{"formula": "CrB-type VB", "sg": "Cmcm", "case": "(100) biaxial strain, ε = +2.4%", "xc": "AM05", "volume [Å³ per atom]": 9, "experiment": "unstrained VB (Cmcm): volume = 9.43 Å³/atom (diffraction)"}